Computed values

Calculations on P substituting for Ge (site 1 of 5) in Ge5Si9 (R3m) (1 in 15) with PET-OMAD-S (machine-learned potential) yield a ΔE_sub of 0.16 eV. With MACE-MPA-0 (machine-learned potential), we obtain for monoclinic CaPbHfTiO₆ (Pm) a K0 of 120 GPa. With PBE+D3(BJ), we obtain for monoclinic ZrSe₃ (P2₁/m) an atomic volume of 23.0 Å³ per atom. In the lab, ZrSe3 (P21/m) shows a volume of 23.74 Å³/atom (diffraction). With PBEsol, we obtain for tetragonal ZrSi₄GeN₈ (I-4) (remark: doubtful: it includes the strain energy of another functional's geometry) an energy of mixing ΔE_mix (reference states: Si₂GeN₄ and ZrSi₂N₄, both in space group I-42d) of 79.68 meV atom⁻¹. With LDA, we obtain for a (1 1 0) slab of cubic MgAg (Pm-3m) (4.6 Å thick layer) (remark: doubtful) a mean density of states in a window of roughly ±0.2 eV centred on EF of 0.566 states/eV per atom. Calculations on the point defect Hf_Ta in rhombohedral Ta₂NbN₃ (R32) (1 in every 8 substituted) with r2SCAN+SOC (remark: doubtful: it includes the strain energy of another functional's geometry) yield a ΔE_sub of -0.25 eV. With WC, we obtain for a (11-20) slab of rhombohedral CoAg (R-3m) (9.5 Å thick layer) a mean density of states in a window of roughly ±0.2 eV centred on EF of 1.165 states/eV per atom, a DOS spin polarization near EF of -72.18 % and a highest spin moment of any atom of 1.940 Bohr magnetons. With PBEsol, we obtain for the (010) surface of GeSiN2O (Cc) (11.3 Å film) an ionisation energy of 6.64 eV. Calculations on a two-dimensional structure of trigonal HfSSe (P3m1) (3-layer slab) with PBE+D3(BJ) yield a cleaving energy of 0.44 J m-2. With r²SCAN, we obtain for the point defect Si_Al (next to 3 Ni) in trigonal NiCuAl₄ (P3m1) (1 in every 16 substituted) a mean density of states in a window of roughly ±0.4 eV centred on EF of 0.344 states/eV per atom. With PBE, we obtain for the point defect Mn_Ti in trigonal Hf₂TiCN₂ (P-3m1) (1 in every 4 substituted) (remark: doubtful) a mean density of states in a window of roughly ±0.4 eV centred on EF of 0.326 states/eV per atom. Calculations on a two-dimensional structure of AlGa₅Se₃S₃ with PBE yield a mean in-plane stiffness (2D Young's modulus) of 70.73 N/m. Calculations on the point defect Mg_Ga (next to 4 Sb) in orthorhombic In₂Ga₄P₃Sb₃ (Pmm2) (1 in every 8 substituted) with WC (remark: doubtful: it includes the strain energy of another functional's geometry) yield a ΔE_sub of 0.15 eV. With PBE+D3(BJ), we obtain for a sheet of HfTiS6 (Pm) (1 layer) an avg. NN distance rNN of 2.301 Å, a thickness between the outermost atoms of 5.786 Å, an a of 3.485 Å and a b-axis lattice constant of 4.996 Å. With PBEsol, we obtain for In3GaGeTe5 (C2) a mean density of states in a window of roughly ±0.4 eV centred on EF of 0.396 states/eV per atom. With LDA, we obtain for a (0 0 1) slab of rutile IrO₂ (4.8 Å thick layer) an E_surf of 3.51 J m-2.